First-principles data

| Compound | Space group | System | Theory | Remark | Result | experimental value |
|---|---|---|---|---|---|---|
| dimolybdenum nitride (Mo₂N) | I4₁/amd | randomly placed Cl atoms on N sites, 12.0 per 100 lattice sites, or 36% of the N sites | PBEsol | the perfect host distorts too; even the perfect host changes shape in PBEsol, so it may not keep this structure; the lattice partly rebuilt itself on relaxing; a cell changed shape, which a film might not allow; not fully relaxed | shortest Cl–Cl distance 2.59 Å; smallest separation between any chlorine atom and its nearest nitrogen neighbour 2.51 Å; smallest separation between any chlorine atom and its nearest molybdenum neighbour 2.25 Å; shortest N–N distance 2.63 Å; smallest separation between any nitrogen atom and its nearest molybdenum neighbour 1.96 Å; shortest Mo–Mo distance 2.26 Å | - |
| 4H-silicon carbide | - | interstitial Fe, in its lowest form at each charge | r2SCAN | not checked against measurements | relaxation volume in charge state +1 with the Fermi level at the valence band maximum 9.4 Å³; relaxation volume in charge state +1 with the Fermi level at the conduction band minimum 9.8 Å³; ∂E^f/∂ε_biax, (001) plane, tensile ε > 0, q = +1, EF = VBM -301 meV/%; dE_f/dε (uniaxial stress ∥ [100], tensile ε > 0, q = +1, EF = E_VBM) -120 meV/% | - |
| formation of AlH* and N(CH₃)₂* from AlH(N(CH₃)₂)* on the (110)-oriented W surface | - | - | r²SCAN+rVV10//rev-vdW-DF2 | this method puts whole depositions too far uphill | energy change of the surface reaction, each species adsorbed on its own 0.03 eV | - |
| amorphous SiO2 with 4.1 OH per nm² | - | band of the rock of CH3 bonded to N (the 2nd highest in wavenumber of 3 such; 3 modes per cell) at the reacting site before the step O-H* + O-Hf(C5H5)(NMe2)2* → (O)2Hf(C5H5)(NMe2)* + HNMe2 (earlier: HfCp(NMe2)3 binds at O-H and loses NMe2 as HNMe2), 1.5 nm² cell | r²SCAN+rVV10 | such values missed their lab check in r2SCAN+rVV10; one small patch, and a learned potential made the glass | minimum harmonic wavenumber among the band's modes 1141 cm^-1; position of the band's highest-lying mode in the harmonic approximation 1160 cm^-1 | - |
| elementary step *HBr → *Br + *H on the Al-terminated (110) surface of Al₃Ti | - | - | RPBE//rev-vdW-DF2 | not checked against measurements | energy change of the surface reaction, each species adsorbed on its own -1.21 eV | - |
| amorphous InGaZnO₄ | - | O atom (bonded to 1 In and 3 Zn; 2.53 Å from the defect) at an O vacancy (charge +2; the missing O was bonded to 2 In, 1 Ga and 1 Zn; nearest metals In at 2.3 Å, Zn at 2.4 Å, In at 2.5 Å, Ga at 2.8 Å and Zn at 3.3 Å) | r2SCAN | such values missed their lab check; a learned potential made the glass | oxygen-17 quadrupolar coupling C_Q 2.06 MHz; ηQ 0.78 | - |
| hcp lead | - | - | RPBE | the lattice has imaginary phonons at 295 K in one or more functionals | unit-cell parameter a 3.5837 Å; unit cell dimension c 5.9649 Å | a = 3.48, c = 5.59 Å (diffraction) |
| amorphous In-Ga-Zn-O (In:Ga:Zn = 1:4:1) | - | O atom (bonded to 1 In and 2 Ga; 3.22 Å from the defect) at interstitial H (charge -1; as H on metal; nearest metals Ga at 1.6 Å, Ga at 2.9 Å, Ga at 3.1 Å, In at 3.2 Å and In at 3.2 Å) | LAK on r²SCAN geometries | such values missed their lab check; a learned potential made the glass; usually not the lowest form at this charge; includes a lasting rearrangement of the glass | oxygen-17 quadrupolar coupling C_Q 5.28 MHz | - |
| oxidative addition step Ir(acac)(CO)₂ (g) + HCl (g) → IrH(acac)Cl(CO)₂ (g) | - | acac: acetylacetonate | ωB97M-V//ωB97X-D3(BJ) | this method missed its lab check on activation energies | singlet TS enthalpy relative to isolated reactants (T = 298 K) 78.7 kJ mol⁻¹ | - |
| the gas-phase dissociative ionization e⁻ + AlHFCl → AlHCl + F⁺ + 2 e⁻ | - | - | B2GP-PLYP-D3(BJ)//ωB97X-D3(BJ) | not checked against measurements | 0 K thermochemical threshold energy 24.05 eV | - |
| titanium disilicide (TiSi₂) | Fddd | C54 structure, axes b < a < c, in shear on (011) along [01-1], other stresses relaxed | r2SCAN | - | E_strain at shear strain γ = 1.4% 1.2 meV atom⁻¹; E_strain at shear strain γ = 3.5% 7.6 meV atom⁻¹; E_strain at shear strain γ = 7% 29.3 meV atom⁻¹; E_strain at shear strain γ = 10.5% 64.4 meV atom⁻¹; E_strain at shear strain γ = 14% 112.1 meV atom⁻¹; E_strain at shear strain γ = 17.5% 170.1 meV atom⁻¹ | - |
| gaseous HfF4(PMe3) | - | name: tetrafluoro(trimethylphosphine)hafnium | binary-encounter-Bethe (BEB) theory on Hartree-Fock orbitals with an ωB97M-V threshold | not checked against measurements; Hartree-Fock's electronic state may differ from DFT's | ionization rate constant Kiz for Maxwellian electrons at Te = 2 eV 1.7e-16 m³/s; ionization rate constant Kiz for Maxwellian electrons at Te = 3 eV 1.7e-15 m³/s; ionization rate constant Kiz for Maxwellian electrons at Te = 5 eV 1.4e-14 m³/s; ionization rate constant Kiz for Maxwellian electrons at Te = 10 eV 9.1e-14 m³/s | - |